Simulation summary

[PBE+D3(BJ)] wurtzite gallium monoarsenide (remark: without LO-TO splitting): highest optical phonon frequency at Γ = 269 cm^-1; vs measured: GaAs (P63mc): highest zone-centre phonon = 267 cm⁻¹ (nanostructure, Raman scattering at room temperature)
[PBE] BiLiO2 in P4mm, #99: CBM effective mass = 0.62 m_0
[SevenNet-l3i5 (machine-learned potential)] NbTa in Cmmm, #65: lowest optical-branch frequency at the BZ center (negative for an imaginary mode) = 99.62 cm^-1
[PBE] AgNaIBr in R3m, #160 (remark: doubtful): harmonic average of the effective mass of holes over crystal directions = 0.903 m_0
[PBE] HfTiV2O8 in Cmm2, +1.2% uniaxial strain along [100]: V/N = 11.0 Å³ per atom
[SCAN] GaInNSb in R3m, #160: electronic DOS in a window of about ±0.2 eV centered on the Fermi energy = 0.202 states/eV per atom, mean Fermi velocity ⟨vF⟩ = 4.441 10⁵ m/s
[rigid-ion Morse (force field)] manganous oxide (MnO) in R-3m, #166, +2% axial strain along [11-20] at fixed cross-section (remark: doubtful): E_strained − E_unstrained = 3.010 meV/atom, σ_uniaxial (tensile > 0) = 4.311 GPa
[PET-OMat-S (machine-learned potential)] AlGaInN3 in Cm, #8, (001) plane strained biaxially by -1%: E_strained − E_unstrained = 2.345 meV/atom, average in-plane normal stress (+ tensile, − compressive) = -2.988 GPa
[LDA] InBP2 in P-4m2, #115 (remark: without LO-TO splitting): highest optical phonon frequency at Γ = 650 cm^-1
[PET-OMat-S (machine-learned potential)] Ni4ZrSrP4 in C2/m, #12, (100) plane strained biaxially by -1%: E_strained − E_unstrained = 1.933 meV/atom, average in-plane normal stress (+ tensile, − compressive) = -2.203 GPa
[PBE] ilmenite-type sodium metaniobate in R-3, #148, uniaxial [11-20] strain of -1%: V/N = 13.2 Å³ per atom; vs measured: unstrained NaNbO3 (R-3): volume = 12.83 Å³/atom (diffraction)
[MACE-MPA-0 (machine-learned potential)] RuH3 in R-3c, #167 (remark: doubtful: it relaxed to a cell whose proportions differ from the given one's by over 8%): V/N = 6.6 Å³ per atom
[LAK] Ni2CoGeSi2 in Pm, #6: electronic DOS in a window of about ±0.4 eV centered on the Fermi energy = 0.256 states/eV per atom
[PET-OMat-S (machine-learned potential)] TiTa3Ru4 in Cmmm: formation energy = -0.43 eV per atom
[MACE-MPA-0 (machine-learned potential)] SnSiO4 in Cmmm: lowest optical-branch frequency at the BZ center (negative for an imaginary mode) = 145.3 cm^-1
[SevenNet-l3i5 (machine-learned potential)] Hf2SnSiO8 in Imm2, #44: V/N = 11.5 Å³ per atom